First-principles data

According to r2SCAN+SOC, BaSrLaCa3 (I4/mmm) has an energy of formation of 0.08 eV/atom.
According to PET-OMat-S (machine-learned potential), chalcopyrite beryllium silicon nitride (pressure: 7.5 GPa) has a volume of 8.2 Å³/atom. Experiment gives BeSiN2 (Pna21) at ambient pressure a volume of 8.36 Å³/atom (diffraction).